Compound, Space group, System, Functional, Atomic volume [Å3/atom], experiment
monoclinic KRuO3, No. 11, -, r2SCAN meta-GGA, 14.3, -
Ba4RhP, C2/m, -0.8% biaxial strain in the (001) plane, DFT (PBEsol), 44.7, -
Hf2NbVO8F2, Cm, -, PET-OMAD-S (machine-learned potential), 16.8, -
rhombohedral SnGe4Se2Te3, No. 160, -, DFT (PBEsol), 25.2, -
monoclinic AgCNS, No. 15, -, r2SCAN meta-GGA, 17.8, "volume = 18.00 Å³/atom (293 K, diffraction)"
tetragonal Mn14RuCo, No. 123, -, DFT (PBEsol), 10.5, -
In2F3, C2/m, -0.75% biaxial strain in the (001) plane, HSE06 hybrid DFT, 18.6, -
rhombohedral In2B2Al3Sb7, No. 160, -, PET-OMat-S (machine-learned potential), 28.3, -
rhombohedral In3Ga4P3Sb4, No. 160, at 2 GPa, DFT (PBEsol), 26.3, -
cubic WS2, No. 205, -, vdW-DF2, 18.8, WS2 (R3m): volume = 17.74 Å³/atom (diffraction)
triclinic C18H22Al2O4Se2, No. 2, at 4 GPa, HSE06+D3, 9.0, "C18H22Al2O4Se2 (P-1) at ambient pressure: volume = 11.39 Å³/atom (163 K, diffraction)"
Fe2NiPt, P4/mmm, -, r2SCAN meta-GGA, 12.7, -